DFT results

r2SCAN+rVV10 gives BaCu2GeSe4 (P3121, #152) a theoretical band gap E_g of 0.86 eV. In experiments on it, the optical gap is 1.91 eV (at an unstated temperature).
r2SCAN gives Ca3Pd3Al (Cmcm) a G-modulus of 25 GPa and a Young's modulus E of 65 GPa.
r2SCAN predicts that Cr2Cs2Te3 (P-1, #2) has a ΔH_f of -0.74 eV atom⁻¹.
r2SCAN gives AsSc3Se (R3m, #160) a root mean square Fermi velocity of 3.44 10⁵ m/s, an a-axis plasma energy ħω_p of 2.43 eV, a ħω_p,b of 2.43 eV and a plasma frequency ω_p along c of 2.32 eV.
r2SCAN gives N4WY2 (Pnma, #62) a ΔH_f of -1.50 eV atom⁻¹.
r2SCAN predicts that HfTaN (P4/nmm) has an atomic volume of 14.1 Å³/atom.
r2SCAN gives the (104) face of Cu2Ga8La (I4/mmm, #139) a surface energy σ of 0.94 J/m^2.
r2SCAN+rVV10 gives the (010) face of BiGa2KNaSb7 (Pmn21, #31) a surface energy σ of 0.66 J/m^2.
r2SCAN+U predicts that CsCuO (I4/mmm) has a G-modulus of 10 GPa and a Young's modulus E of 26 GPa.
r2SCAN gives the (10-11) face of Cu3Gd2Mn2Ni5 (R3m, #160) a surface energy σ of 1.67 J/m^2.
HSE06 with spin-orbit coupling where it matters, over all directions gives Si8BC8P (P3m1) (carriers: electrons) a m_e* of 0.35 m_0.
r2SCAN gives Mg6Cd2SeS7 (I4/mmm) a bulk elastic modulus of 79 GPa.
HSEsol gives Sb4BO6(BO3) (P21) a theoretical smallest direct gap of 4.88 eV, a theoretical E_g (with SOC) of 4.59 eV, a ρ of 3.60 g/cm^3 and an E_hull (compound itself excluded from the hull) of 45 meV/atom.
r2SCAN predicts that GaGe2La2 (C2/m, #12) has a ρ of 6.47 g/cm^3, an E_hull (compound itself excluded from the hull) of 17 meV/atom, a cohesive energy E_c of 4.57 eV atom⁻¹ and a DOS at the Fermi level of 0.25 per eV per atom.
r2SCAN+rVV10 predicts that CuRbS3Te (P213, #198) has a ΔH_f of -0.51 eV atom⁻¹.
r2SCAN+D4 predicts that Li3Se4 (C2/m, #12) has a ρ of 3.63 g/cm^3 and an E_hull (compound itself excluded from the hull) of 84 meV/atom.
Boltzmann equation in r2SCAN gives Ru2SnZr (Fm-3m, #225) (temperature: 300) (remark: without scattering by electrons) a r²SCAN-calculated mean κ_ph at room temperature of 27.0 W/m-K, a lattice thermal conductivity along the least conductive direction at room temperature (BTE, r2SCAN) of 26.97 W/m-K and a κ_L,max/κ_L,min at room temperature (r2SCAN, BTE) of 1.00.
Boltzmann equation in PET-MAD, on a structure that the potential relaxed and DFT didn't gives CN4Th2 (P-3m1, #164) (temperature: 300) a Tr(κ_L)/3 at room temperature (BTE, ML interatomic potential) of 6.39 W/m-K, a largest principal value of the lattice thermal conductivity tensor at room temperature (machine learning interatomic potential, phonon BTE) of 7.44 W/m-K, a lattice thermal conductivity along the least conductive direction at room temperature (BTE, machine-learned potential) of 4.28 W/m-K, a ratio of maximum to minimum directional lattice thermal conductivity at room temperature from the Boltzmann transport equation with a machine learning interatomic potential of 1.74, a mean lattice contribution to the thermal conductivity at room temperature with all elements monoisotopic (Boltzmann equation, machine-learnt potential) of 6.39 W/m-K and a mode-averaged relative phonon linewidth ⟨Γ/ω⟩ (MLFF + BTE, 300 K) of 3.55 %.
r2SCAN predicts that BaHo2PdO5 (Pnma) has a ρ of 8.53 g/cm^3.
r2SCAN, at 300 K with vibrations predicts that tetragonal Si2W has a r2SCAN volume at room temperature including vibrational effects of 13.52 Å³/atom. Measurements on it find a volume of 13.48 Å³/atom (diffraction).
r2SCAN+rVV10 gives ordered In0.2Al0.8N (I-4, #82) a ρ of 4.33 g/cm^3, an E_hull (compound itself excluded from the hull) of 41 meV/atom and a cohesive energy E_c of 5.49 eV atom⁻¹.
r2SCAN+U predicts that the (11-20) face of O3W (P63, #173) has a surface energy σ of 0.66 J/m^2.
r2SCANh gives LiO4Rb2Ta (Cmc21, #36) an atomic volume of 18.4 Å³/atom.
Boltzmann equation in r2SCAN gives chalcopyrite GeN2Zn (temperature: 300) a directionally averaged lattice thermal conductivity κ_L at room temperature from the r2SCAN phonon BTE of 64.13 W/m-K, a lattice thermal conductivity along the least conductive direction at room temperature (BTE, r2SCAN) of 61.56 W/m-K, a κ_L,max/κ_L,min at room temperature (r2SCAN, BTE) of 1.13, an average frequency-normalised phonon linewidth at room temperature (Boltzmann transport, r2SCAN) of 0.65 % and a relative coherence contribution to the lattice thermal conductivity at room temperature (BTE, r2SCAN) of 0.51 %.
r2SCAN predicts that La5Ni2Al3 (Cmcm) has an atomic volume of 25.6 Å³/atom.
Meep, on r2SCAN gives AlSiY (P63/mmc, #194) a WGP extinction ratio at 365 nm of 30.5 dB and a pass-axis transmittance of the wire grid at 365 nm of 65 %.
r2SCAN+rVV10 gives BiKMg2Se (Cmcm, #63) a ρ of 4.12 g/cm^3, an E_hull (compound itself excluded from the hull) of 27 meV/atom and a cohesive energy E_c of 2.90 eV atom⁻¹.
r2SCAN+U, at 0 K, by one route predicts that MnO3Ti (R3c, #161) has a spontaneous polarization P_s of 90.7 μC/cm².
PBEsol predicts that Au3Ti (Pmmn, #59) has a ρ of 16.09 g/cm^3, an E_hull (compound itself excluded from the hull) of 11 meV/atom and a DOS at the Fermi level of 0.65 per eV per atom.
r2SCANh predicts that NiO2 (Fd-3m, #227) has a magnetic moment per atom of 0.00 μB per atom.
HSE06 predicts that Ca2N6Sn3Sr (P-3m1, #164) has a theoretical band gap E_g of 2.64 eV.
r2SCAN predicts that YPd2Ga3 (P6/mmm) has a magnetic moment per atom of 0.00 μB per atom.